Computed values

Formula, Symmetry, System, Functional, Remark, Result, measured
BaBr₆K₂, "P-1, No. 2", -, r²SCAN+rVV10, -, energy of the self-trapped hole level above the valence band maximum 2.26 eV; EST (hole) 0.92 eV; energy barrier for small-polaron hopping of holes 0.368 eV, -
Gd3N2Se, P-3m1, -, r2SCAN meta-GGA, the magnetic order is undecided, maximum local magnetic moment 7.00 μ_B; magnetization 0.00 T; magnitude of the spin polarisation P at the Fermi energy 0.00 %; energy change from FM to the most stable non-FM ordering -2 meV per magnetic atom, -
Ca₃InSn₃, "P-1, No. 2", -, r²SCAN+rVV10, -, B0 44 GPa, -
BNaO₄Ti, "I-4, No. 82", -, r2SCAN meta-GGA, -, elongation of the Wulff polyhedron 1.12; Wulff shape flatness 1; relative area of the most exposed facet family in the Wulff construction 61 %; average surface energy of the equilibrium crystal shape 0.606 J m-2; formation energy ΔEf for a 5 nm crystallite -2.717 eV atom⁻¹; Wulff crystal sphericity 0.90, -
Ba₂Pt₃, "R-3m, No. 166", -, r2SCAN meta-GGA, -, average surface energy of the equilibrium crystal shape 0.396 J m-2; relative area of the most exposed facet family in the Wulff construction 51 %; Wulff shape flatness 2.12; elongation of the Wulff polyhedron 1; formation energy ΔEf for a 5 nm crystallite -0.674 eV atom⁻¹, -
CaO₈₈Sr₇Ta₃₂, "P312, No. 149", -, r2SCAN meta-GGA, -, atomic volume 13 Å3/atom, -
O₁₉Sr₇W₄, "C2/m, No. 12", -, r2SCAN meta-GGA, -, mass density 6.91 g/cm³; energy relative to the most stable decomposition products -8 meV per atom; cohesion energy 6.22 eV atom⁻¹, -
C₂Ta₂V, "R-3m, No. 166", (0001)-oriented surface, r2SCAN meta-GGA, -, surface energy per unit area 2.8 J m-2, -
AlN₂Y, "Pna2₁, No. 33", -, a search for surface states (r²SCAN), may differ on a face or cut of like energy, calculated extent of unoccupied surface states into the band gap 0.20 eV; calculated extent of occupied surface states into the band gap 0.04 eV; calculated total in-gap energy width of surface states 0.24 eV, -
B₂La₃Ni₁₃, "P6/mmm, No. 191", -, r2SCAN meta-GGA, the magnetic order is undecided, maximum local magnetic moment 0.47 μ_B; magnetization 0.00 T; magnitude of the spin polarisation P at the Fermi energy 0.00 %; energy change from FM to the most stable non-FM ordering -3 meV per magnetic atom, -
AuGaK₂, "R3m, No. 160", -, the RPA on the volume (on r²SCAN's orbitals), -, equilibrium volume V0 within the random phase approximation (RPA) 37.62 Å3/atom, -
AsSb₂Se₂, "C2/m, No. 12", (20-1)-oriented surface, r2SCAN meta-GGA, -, E_vac − E_VBM 4.5 eV, -
Pt2Mo-type MoNi₂, -, "(001)-oriented surface, ISPIN = 1", r2SCAN meta-GGA, -, WF 5.2 eV, -
CuNbO₃, "C2/m, No. 12", -, "the study of doping limits (r²SCAN, against HSE06's band edges)", -, n-type doping limit (E_CBM − EF) 0.86 eV; p-type doping limit relative to the valence band maximum 0.82 eV, -
ordered Hf₀.₅Ti₀.₅O₂, "P2/c, No. 13", -, r²SCAN+U, -, formation energy from the elements -3.6 eV atom⁻¹, "HfTiO4 (orthorhombic alpha-PbO2 type, disordered, Pbcn): formation enthalpy = -2034 kJ/mol (powder, 298 K, oxide-melt solution calorimetry with tabulated oxide enthalpies)"
β-Mn-type Ag₂Pd₃S, -, -, r2SCAN meta-GGA, -, formation energy from the elements -0.2 eV atom⁻¹, -
ordered Hf₀.₈Zr₀.₂N, "I4/m, No. 87", -, RPBE, -, E_ads(O) from RPBE -1.247 eV, -
PbSb2Te4, R-3m, -, HSE06 hybrid DFT, -, magnetization M 0.0 Bohr magnetons per atom, -
BeCd₄Te₅, "Imm2, No. 44", -, r²SCAN+rVV10, -, magnetization M 0.0 Bohr magnetons per atom, -
CrGe₂Zr, "Pbam, No. 55", -, r2SCAN meta-GGA, -, magnetization M 0.0 Bohr magnetons per atom, -
Cd₂Te₃Zn, "Cc, No. 9", Cu-on-Cd substitution, "the study of a defect (r²SCAN+rVV10, against HSE06's band edges)", -, "E_form (mid-gap Fermi level, growth conditions favoring the defect) 0.15 eV; defect formation energy at mid-gap on the lowest-energy site under the most favorable growth conditions 0.15 eV", -
Ir₂OY₆, "C2/m, No. 12", -, r2SCAN meta-GGA, -, shear modulus 29 GPa; elastic modulus (E) 75 GPa, -
Ti5O8, P1, (1-11) surface, r2SCAN meta-GGA, -, surface energy per unit area 1.2 J m-2, -
NaNdO₆Ti₂, "Pmn2₁, No. 31", -, r2SCAN meta-GGA, -, energy of the self-trapped hole level above the valence band maximum 1.46 eV; EST (hole) 0.566 eV, -